- BiSb3Se3Te3 [R3m], -0.75% biaxial strain in the (001) plane: rev-vdW-DF2 E_strain 0.924 meV atom⁻¹, average in-plane stress (tensile positive) -0.585 GPa
- cubic SrTiO3 [Pm-3m], started as Pm-3m: mBJ theoretical direct band gap 3.260 eV; vs experiment: smallest direct gap = 3.74 eV (photoelectrolysis quantum efficiency)
- Mg₄N₄Ti [P4̄3m]: PBE hole effective mass (harmonic mean over directions) 1.243 m₀, G_VRH 77.95 GPa, E_VRH 194.1 GPa, elastic modulus C11 241.9 GPa, elastic modulus C12 69.38 GPa
- CeNiSn [P63/mmc]: PBEsol average volume per atom 21.1 Å^3/atom; vs experiment: CeNiSn (Pnma): volume = 21.77 Å³/atom (diffraction)
- YInGa2Al2P6 [Cm]: MACE-MPA-0 (machine-learned potential) average volume per atom 23.1 Å^3/atom
- SnSi3O8 [C2/m], +2% biaxial strain in the (010) plane, other dimensions held: PBEsol average nearest-neighbor distance 1.816 Å, minimum first-shell distance around O 1.774 Å, maximum distance from O to its first-shell neighbors 2.014 Å
- Br₃Cs₂I₃Zr [R3m], biaxially strained by +1% in the (0001) plane: MACE-MPA-0 (machine-learned potential) E_strain 0.387 meV atom⁻¹, average in-plane stress (tensile positive) 0.133 GPa
- MgGeN2 [R-3m]: HSEsol theoretical direct band gap 3.875 eV; vs experiment: MgGeN2 (Pna21): band gap = 4.28 eV (film, optical transmittance)